First-principles data

Zn2LuSbO6 (C2/m) by DFT (PBEsol) → cell volume per atom 12 Å³/atom
Cu1 Ga1 Hf1 (P-62m) by DFT (r2SCAN) → cell volume per atom 16 Å³/atom
Ag4 Au5 Mn1 (P2/m) by PET-OMat-S (machine-learned potential) (remark: not the ground state) → cell volume per atom 18 Å³/atom
Si2 Ti2 Zr1 (P4/mbm), uniaxially strained by -1% along [001] by PET-OMat-S (machine-learned potential) → cell volume per atom 16 Å³/atom
C6H6N2O2 (Pna21), P = 2 GPa by HSE06+D3 → cell volume per atom 8 Å³/atom [measured: C6H6N2O2 (Pna21) at ambient pressure: volume 9.22 Å³/atom (100 K, diffraction)]
RbMnCl3 (P4/mbm), spins parallel by DFT (PBEsol) → cell volume per atom 25 Å³/atom
Au5 Bi2 In2 (P-3m1) by MS-B86bl → cell volume per atom 23 Å³/atom
Cu2 La1 Ni2 Ti1 (P-3m1) by DFT (r2SCAN) → cell volume per atom 17 Å³/atom